DFT results

Sc6LuGaO (space group F-43m, no. 216) / rMS-RPBEl / volume 21.6 Å³ per atom
CeIrCoSi2 (space group C2, no. 5) / DFT (PBEsol) / density 9.488 g/cm³ / mean distance to the nearest neighbour 2.446 Å / lattice constant a 5.650 Å / lattice constant b 16.85 Å / lattice constant c 5.686 Å / β of the conventional cell 119.8 °
1T-hafnium(IV) telluride (space group P-3m1, no. 164), sheared by +2.4% between the [11-20] and [0001] axes / SCAN+rVV10 / density of states within about 0.2 eV of the Fermi level 0.201 states/eV per atom / mean Fermi velocity 3.902 10⁵ m/s
Ti2Nb5 (space group C2/m), on the lattice of Ti2Mo5 / HSEsol+SOC / density of states within about 0.2 eV of the Fermi level 1.175 states/eV per atom
AsSe2 (space group C2/m, no. 12), pressurized to 8 GPa / PET-MAD-S 1.6+D3(BJ) (machine-learned potential) / volume 20.0 Å³ per atom
RbNaCu2H4 (space group F-43m, no. 216) / r2SCAN-L / formation energy -0.09 eV per atom
Zr2STe3 (space group Pm) / rev-vdW-DF2 / formation energy -1.09 eV per atom
MgLa2O4 (space group Cmce) / DFT (r2SCAN) / electron effective mass 1.01 electron masses
InB4N5 (space group Imm2, no. 44) / DFT (r2SCAN) / lattice constant a 2.707 Å / lattice constant b 14.04 Å / lattice constant c 3.875 Å / density 5.141 g/cm³ / mean distance to the nearest neighbour 1.625 Å
FrRb2NbTe4 (space group I-42m, no. 121) / SOGGA11 / formation energy -0.82 eV per atom
AgCuF6 (space group P312) / PBEsol+DMFT / largest lasting moment of a d shell in the paramagnet 0.270 μB / largest instantaneous moment of a d shell 0.962 μB
Mg2Ge2NSb3 (space group C2) / PET-MAD-S 1.6 (machine-learned potential) / lowest optical phonon at the zone centre (negative if imaginary) 44.60 cm⁻¹
Li3MgRu4Zn4 (space group Cm, no. 8) / PET-OMat-S (machine-learned potential) (remark: without LO-TO splitting) / highest zone-center phonon 506 cm⁻¹
Co2IrPd (space group P21/m) / DFT (PBEsol) / volume 12.6 Å³ per atom
Bi2Te3 (dibismuth tritelluride) (space group R-3c, no. 167) / DFT (PBEsol) / volume 37.3 Å³ per atom; vs experiment: Bi2Te3 (R-3m): volume = 33.87 Å³/atom (diffraction)
CrRh (space group Amm2, no. 38) / vdW-DF3-opt2 / density of states within about 0.4 eV of the Fermi level 0.954 states/eV per atom
Mg3P2 (trimagnesium diphosphide) (space group C2/m, no. 12) / DFT (PBEsol) / volume 19.7 Å³ per atom; vs experiment: Mg3P2 (Pn-3m): volume = 20.75 Å³/atom (diffraction)
Sc2AgMg (space group Cmcm, no. 63) / hybrid DFT (HSE06) (remark: doubtful: it includes the strain energy of another functional's geometry) / formation energy -0.17 eV per atom
Hf3NbC3N (space group Amm2, no. 38) / PET-MAD-S 1.6 (machine-learned potential) / shear modulus (Hill average) 167.4 GPa / Young's modulus (Hill average) 404.1 GPa / Poisson's ratio (Hill average) 0.207 / longitudinal speed of sound in a polycrystal 6.197 km/s / transverse speed of sound in a polycrystal 3.766 km/s / elastic Debye temperature 542.1 K
MnCo2Al (space group Fm-3m) / DFT (PBEsol) / lattice constant a 5.624 Å / density 7.461 g/cm³ / mean distance to the nearest neighbour 2.435 Å / shortest distance from Al to its first shell of neighbours 2.435 Å / longest distance from Al to its first shell of neighbours 2.435 Å; vs experiment: a = 5.755 Å
In8N3As4Sb (space group P3m1) / DFT-LDA / calculated band gap 0.00 eV
BaSrO2 (space group P4/mmm, no. 123) / DFT-LDA / bulk modulus 93 GPa
Zr4Cr2IrRh (space group P4/mmm) / SevenNet-l3i5 (machine-learned potential) / lowest optical phonon at the zone centre (negative if imaginary) 29.75 cm⁻¹
Ga6N2P3As (space group P3m1, no. 156), sheared by +1.5% between the [1-100] and [0001] axes / DFT (PBEsol) / energy relative to the unstrained cell 0.563 meV/atom / shear stress 0.685 GPa
FeNi6Ge (space group P4/mmm), +1.6% uniaxial strain along [001], other dimensions held / PBEsol+DMFT / calculated band gap 0.00 eV
ZrMnRhGe (space group F-43m, no. 216) / hybrid DFT (HSE06) / Poisson's ratio (Hill average) 0.275 / longitudinal speed of sound in a polycrystal 6.091 km/s / transverse speed of sound in a polycrystal 3.394 km/s / elastic Debye temperature 460.6 K
MgBi2O4 (space group C2/m, no. 12), pressurized to 1.5 GPa / DFT (r2SCAN) / electron effective mass 0.69 electron masses
Pb2SeBr2 (space group R-3m, no. 166), uniaxially strained by -2.4% along [1-100] / r2SCAN+rVV10 / lattice constant c 29.92 Å / density 6.697 g/cm³ / mean distance to the nearest neighbour 3.037 Å / shortest distance from Se to its first shell of neighbours 3.064 Å / longest distance from Se to its first shell of neighbours 3.086 Å / mean transverse strain 0.821 %
TiP-type HfAs / LAK / density of states within about 0.2 eV of the Fermi level 0.285 states/eV per atom
CaInZnSi2 (space group I-4m2, no. 119) / hybrid DFT (HSE06) / bulk modulus 62 GPa
NbCo4Al3 (space group I4/mmm, no. 139), biaxial ε∥ = -2%, (001) plane / DFT (r2SCAN) / lattice constant a 4.020 Å / lattice constant c 12.01 Å / density 7.012 g/cm³ / mean distance to the nearest neighbour 2.490 Å / shortest distance from Nb to its first shell of neighbours 2.529 Å / longest distance from Nb to its first shell of neighbours 2.529 Å
Cu2CaSiSSe3 (space group Cm, no. 8) / DFT (r2SCAN) / density 4.371 g/cm³ / mean distance to the nearest neighbour 2.295 Å / lattice constant a 8.853 Å / lattice constant b 8.352 Å / lattice constant c 6.453 Å / β of the conventional cell 132.3 °